Calculated properties

1. orthorhombic TaAlGe (space group #22): r2SCAN meta-GGA Ta 5d contribution to N(E_F) in states per eV per Ta atom 0.64, Al 3p contribution to N(E_F) in states per eV per Al atom 0.095, Ge 4s contribution to N(E_F) in states per eV per Ge atom 0.016, Ge 4p contribution to N(E_F) in states per eV per Ge atom 0.12
2. Li3PdGa3O8 (space group R-3m): r²SCAN shifted to the HSE06 gap ordinary-ray index of refraction at a wavelength of 589 nm 2.14, n_c(589 nm) 1.97
3. triclinic Zn2FeNpO6 (space group #2): HSE06 hybrid DFT calculated VBM–CBM gap 1.84 eV
4. monoclinic Ca2PdZn (space group #11): r2SCAN meta-GGA average Bader charge of Ca 1.33 e, average Bader charge of Pd -1.77 e, average Bader charge of Zn -0.88 e
5. monoclinic CsAgTiTe3 (space group #11): r²SCAN+rVV10 electric field gradient V_zz at Cs -5.60 ×10²¹ V/m², asymmetry parameter of the electric field gradient at Cs 0.91, absolute value of eQV_zz/h at the cesium nucleus 0.465 MHz, frequency of the uppermost Cs NQR line 0.091 MHz, electric field gradient V_zz at Ag 0.63 ×10²¹ V/m², asymmetry parameter of the electric field gradient at Ag 0.16
6. C20H16F8I4O4 (space group P-1): r²SCAN+rVV10 volume 12.4 Å³ per atom
7. monoclinic CsMnFe2Br8 (space group #8): HSE06 hybrid DFT calculated E_g^dir 1.54 eV
8. TiTaRhAu (space group P4mm): r2SCAN meta-GGA interband ε_2 averaged over 800–2500 nm 40
9. monoclinic Ta2RhIrSn2 (space group #6): HSE06 hybrid DFT calculated VBM–CBM gap 1.58 eV
10. triclinic ZnC8O4F4·4H2O (space group #2): r²SCAN+rVV10 electron effective mass m_e* at 11° to [10−1] 3.0 m_e, effective mass of conduction electrons along a direction inclined 31° to the reciprocal lattice vector a* 11 m_e, electron effective mass at 12° from the b axis 22 m_e
11. C3H5F6FeN4O3P (space group P-1): r²SCAN+rVV10 electron effective mass m* 13.00 m_e
12. hexagonal CeReH9 (space group #194): r2SCAN meta-GGA volume 8.5 Å³ per atom
13. monoclinic Tl2Hg3Se4 (space group #15): r²SCAN + spin-orbit coupling band gap E_g including spin-orbit coupling (r2SCAN) 1.36 eV [experiment: optical gap = 1.57 eV (at an unstated temperature)]
14. monoclinic Cu2ZnSiSeS3 (space group #8): GW (G0W0@r²SCAN) QP weight at the VBM 0.72, quasiparticle weight at the conduction band minimum 0.79
15. orthorhombic La3Pt4Si4 (space group #71): r2SCAN meta-GGA formation energy -1.20 eV/atom
16. rhombohedral ordered Sr0.5Ca0.5F2 (space group #166): r2SCAN meta-GGA elastic modulus c11 126 GPa, elastic modulus c12 56.8 GPa, elastic modulus c13 59.0 GPa, elastic modulus c33 128 GPa, elastic modulus c44 44.3 GPa, elastic modulus c14 7.1 GPa
17. rhombohedral Cs2PdPu3O12 (space group #148): r²SCAN+U Pu-projected spin moment magnitude from a calculation with spin-orbit coupling 1.82 μB, net μ_spin (SOC) 5.70 μB per formula unit
18. tetragonal YNb2Pd9 (space group #139): r2SCAN meta-GGA (remark: metallic, and in good metals electrons carry most of the heat) bulk-to-shear modulus ratio 2.39, compressional wave velocity 5.09 km/s, transverse speed of sound 2.64 km/s, Debye sound velocity v_D 2.95 km/s, Debye temperature θ_D 349 K, lower limit of lattice thermal conductivity 0.91 W m⁻¹ K⁻¹
19. Ba3AuIn (space group Fmmm): r2SCAN meta-GGA compression modulus 25 GPa
20. CuInSnSe4 (space group Imma): r²SCAN+rVV10 energy separation between the two highest valence bands 0.02 eV
21. rhombohedral La6UO12 (space group #148): r2SCAN meta-GGA bulk-to-shear modulus ratio 2.39, compressional wave velocity 5.47 km/s, transverse speed of sound 2.83 km/s, Debye sound velocity v_D 3.17 km/s, Debye temperature θ_D 370 K, lower limit of lattice thermal conductivity 0.95 W m⁻¹ K⁻¹
22. tetragonal Sr2Ti2Sb2OF2 (space group #139): r2SCAN meta-GGA absolute value of eQV_zz/h at the titanium nucleus 37.6 MHz, frequency of the uppermost Ti NQR line 8.06 MHz, electric field gradient V_zz at Sb -6.99 ×10²¹ V/m², asymmetry parameter of the electric field gradient at Sb 0.38, absolute value of eQV_zz/h at the antimony nucleus 91.8 MHz, frequency of the uppermost Sb NQR line 26.8 MHz
23. orthorhombic Ti2Ni3Ir3 (space group #47): r2SCAN meta-GGA R(450 nm) 65 %, R(550 nm) 65 %, R(633 nm) 63 %, R(650 nm) 63 %
24. Sc6Ni5Ru (space group Cmmm): r2SCAN meta-GGA reflection dip wavelength λ_dip 550 nm, R_min at the reflectivity dip 33 %
25. monoclinic YAg2O4 (space group #15): r2SCAN meta-GGA energy separation to the next valence band of the same spin 0.00 eV
26. orthorhombic LaYCo2O6 (space group #26): r²SCAN+U formation energy -2.54 eV/atom
27. monoclinic BaAl4Te7 (space group #7): r²SCAN+rVV10 shifted to the HSE06 gap refractive index n_b at 589 nm 2.87, n(589 nm) nearly ⊥ ab 2.89, refractive index n at 3° from [100] (λ = 589 nm) 2.92
28. CaNi2O(PO4)2 (space group Pnma): r²SCAN+U calculated VBM-to-CBM gap of the insulating spin channel 2.76 eV
29. rhombohedral P2TeSe6 (space group #146): r²SCAN+rVV10 mean atoms-in-molecules (AIM) basin volume for P 14.9 Å3, mean atoms-in-molecules (AIM) basin volume for Te 23.2 Å3, mean atoms-in-molecules (AIM) basin volume for Se 31.4 Å3
30. Ca3Ag4 (space group R-3): r2SCAN meta-GGA interband ε_2 at 3 eV 2.9, interband ε_2 at 5 eV 3.2
31. RhTi2Se6 (space group C2/m): r²SCAN+rVV10 calculated VBM–CBM gap 0.00 eV
32. tetragonal CrFeCo2 (space group #123): r2SCAN meta-GGA calculated VBM–CBM gap 0.00 eV